First-principles data

## Ag1 Ga1 P4 Si2 (I-4, no. 82)
r2SCAN results
theoretical minimum vertical gap between the valence and conduction bands: 1.43 eV

## CoAsTe (P213)
HSE06 results
theoretical minimum vertical gap between the valence and conduction bands: 1.16 eV

## As1 P1 (R3m, no. 160)
HSE06 results
theoretical minimum vertical gap between the valence and conduction bands: 2.50 eV
experiment: As1 P1 (alloy, Cmce): band gap 0.23 eV (FTIR absorption)

## As9 Si13 (P2/m, no. 10)
HSE06 results
theoretical minimum vertical gap between the valence and conduction bands: 1.64 eV

## Gd2 Mg1 O6 Si1 (P2<sub>1</sub>/c, no. 14)
HSE06 results
theoretical minimum vertical gap between the valence and conduction bands: 7.07 eV
theoretical band-gap energy (incl. SOC): 6.76 eV

## cubic perovskite SrGeO<sub>3</sub>
HSE06 results
theoretical minimum vertical gap between the valence and conduction bands: 2.73 eV
experiment: smallest direct gap 3.5 eV (cubic perovskite)

## Al2 O5 Si1 (Pmmn, no. 59)
r2SCAN results
theoretical minimum vertical gap between the valence and conduction bands: 6.16 eV
experiment: Al2 O5 Si1 (Pnma): band gap 9.1 eV (single crystal, XPS valence edge plus core-level electron energy loss onset)

## Hf3 K2 O8 (Cmcm, no. 63)
HSE06 results
theoretical minimum vertical gap between the valence and conduction bands: 3.39 eV
ρ<sub>calc</sub>: 5.56 g/cm³
energy above the lowest-energy combination of other phases: 62 meV atom⁻¹

## Mg2VP3N8 (R3)
HSE06 results
theoretical minimum vertical gap between the valence and conduction bands: 3.11 eV

## As7 Ge7 P24 (P-1, no. 2)
HSE06 results
theoretical minimum vertical gap between the valence and conduction bands: 0.69 eV
theoretical band-gap energy (incl. SOC): 0.66 eV

## CuAu-ordered Ga<sub>0.5</sub>Al<sub>0.5</sub>As
r²SCANh results
theoretical minimum vertical gap between the valence and conduction bands: 2.06 eV
theoretical band-gap energy (incl. SOC): 1.85 eV
ρ<sub>calc</sub>: 4.51 g/cm³
energy above the lowest-energy combination of other phases: 5 meV atom⁻¹

## YBO3 (P212121)
HSE06+D3 results
theoretical minimum vertical gap between the valence and conduction bands: 7.10 eV
ρ<sub>calc</sub>: 4.27 g/cm³
energy above the lowest-energy combination of other phases: 57 meV atom⁻¹

## B1 O3 Sc1 (R32, no. 155)
HSE06 results
theoretical minimum vertical gap between the valence and conduction bands: 6.46 eV

## ordered Cd<sub>0.25</sub>Zn<sub>0.75</sub>Se (C2, no. 5)
HSE06 results
theoretical minimum vertical gap between the valence and conduction bands: 2.17 eV
theoretical band-gap energy (incl. SOC): 2.03 eV
experiment: Cd0.25Zn0.75Se (alloy, F-43m): band gap 2.46 eV (film, 15 K, photoluminescence)

## F1 Tl1 (P4/nmm, no. 129)
r²SCAN+rVV10 results
theoretical minimum vertical gap between the valence and conduction bands: 3.28 eV

## Be1 P2 Sn1 Te2 Zn2 (P-4m2, no. 115)
HSE06 results
theoretical minimum vertical gap between the valence and conduction bands: 1.61 eV

## Al1 Ga1 Os3 Si3 (P-1, no. 2)
HSE06 results
theoretical minimum vertical gap between the valence and conduction bands: 1.16 eV

## Bi1 O2 (C2/c, no. 15)
HSE06 results
theoretical minimum vertical gap between the valence and conduction bands: 2.42 eV
experiment: optical gap 2.0 eV (monoclinic, powder, UV-Vis diffuse reflectance)

## zavaritskite (BiOF)
HSE06 results
theoretical minimum vertical gap between the valence and conduction bands: 4.55 eV
theoretical band-gap energy (incl. SOC): 4.08 eV
experiment: band gap 3.4 eV, band gap 3.64 eV

## KMgBO3 (P213)
HSE06 results
theoretical minimum vertical gap between the valence and conduction bands: 6.46 eV

## layered monoclinic GeSe<sub>2</sub>
HSE06+D3 results
theoretical minimum vertical gap between the valence and conduction bands: 2.44 eV
theoretical band-gap energy (incl. SOC): 2.35 eV
ρ<sub>calc</sub>: 4.61 g/cm³
energy above the lowest-energy combination of other phases: 17 meV atom⁻¹
experiment: band gap 2.74 eV (at an unstated temperature), band gap 2.5 eV (crystalline), density 4.39 g/cm³ (layered, α-GeS2 type)

## Ge1 In1 Li1 O4 (P4<sub>1</sub>22, no. 91)
HSE06 results
theoretical minimum vertical gap between the valence and conduction bands: 4.34 eV
ρ<sub>calc</sub>: 5.47 g/cm³

## rutile HfO<sub>2</sub> (P4<sub>2</sub>/mnm, no. 136)
r2SCAN results
theoretical minimum vertical gap between the valence and conduction bands: 4.53 eV
experiment: HfO2 (monoclinic, P21/c): smallest direct gap 5.61 eV (powder, 300 K, diffuse reflectance)

## Ce1 Mo2 O8 (P-3m1, no. 164)
HSE06 results
theoretical minimum vertical gap between the valence and conduction bands: 3.69 eV

## Ge1 O2 (P2/m, no. 10)
HSE06 results
theoretical minimum vertical gap between the valence and conduction bands: 4.00 eV
ρ<sub>calc</sub>: 6.03 g/cm³
energy above the lowest-energy combination of other phases: 36 meV atom⁻¹
experiment: Ge1 O2 (amorphous): density 3.655 g/cm³ (initial bulk density of shock-wave sample); Ge1 O2 (rutile, P42/mnm): band gap 4.68 eV

## Ba3 Ce1 Se7 (Imm2, no. 44)
HSE06 results
theoretical minimum vertical gap between the valence and conduction bands: 1.84 eV

## Ir1 O3 Sr1 (Cmcm, no. 63)
HSE06 results
theoretical minimum vertical gap between the valence and conduction bands: 1.51 eV
ρ<sub>calc</sub>: 8.92 g/cm³
energy above the lowest-energy combination of other phases: 1 meV atom⁻¹

## Li1 O3 V1 (R3c, no. 161)
HSE06 results
theoretical minimum vertical gap between the valence and conduction bands: 4.08 eV
experiment: Li1 O3 V1 (C2/c): band gap 3.1 eV (powder, 295 K, diffuse reflectance)

## La1 Na1 P4 S12 Sn2 (P1, no. 1)
HSE06 results
theoretical minimum vertical gap between the valence and conduction bands: 3.01 eV
theoretical band-gap energy (incl. SOC): 2.88 eV

## Ca1 O2 Ti1 (P6<sub>3</sub>/mmc, no. 194)
HSE06 results
theoretical minimum vertical gap between the valence and conduction bands: 1.34 eV
ρ<sub>calc</sub>: 4.50 g/cm³
energy above the lowest-energy combination of other phases: 204 meV atom⁻¹

## Fr1 O3 Pa1 (Pm-3m, no. 221)
HSE06 results
theoretical minimum vertical gap between the valence and conduction bands: 4.65 eV

## NaTaO2 (P63/mmc)
HSE06 results
theoretical minimum vertical gap between the valence and conduction bands: 2.28 eV
theoretical band-gap energy (incl. SOC): 2.20 eV